Gd4Si3S12 [R3c, no. 161]
functional: r2SCAN
formation energy: -1.61 eV/atom

copper gallium chloride Cu2GaCl6 [P-1, no. 2]
functional: r2SCAN+rVV10
formation energy: -1.02 eV/atom

C9H15N5O3 [P-1, no. 2]
functional: r2SCAN+rVV10
formation energy: -0.25 eV/atom

delta-NbNi3
functional: r2SCAN
formation energy: -0.28 eV/atom
measured: formation enthalpy -127.2 kJ/mol, or -0.3296 eV/atom (powder, calorimetry)

intermetallic La2YPt9 [R-3m, no. 166]
functional: r2SCAN
formation energy: -0.97 eV/atom

Hf3Ti3GeSi2 [P-62m, no. 189]
functional: r2SCAN
formation energy: -0.77 eV/atom

barium hafnium sulfide Ba2HfS4 [P2_1/m, no. 11]
functional: r2SCAN+rVV10
formation energy: -2.16 eV/atom

intermetallic Zr3Pt3Zn2Al [Amm2, no. 38]
functional: r2SCAN
formation energy: -0.99 eV/atom

C13H9ClO2 [P-1, no. 2]
functional: r2SCAN+rVV10
formation energy: -0.15 eV/atom

vanadium zinc carbide V4ZnC3 [P6_3/mmc, no. 194]
functional: r2SCAN
formation energy: -0.52 eV/atom

W2CrMn5B2 [P4/mbm]
functional: r2SCAN
formation energy: -0.08 eV/atom

barium holmium osmium oxide Ba3Ho2OsO9 [P-3m1, no. 164]
functional: r2SCAN
formation energy: -2.94 eV/atom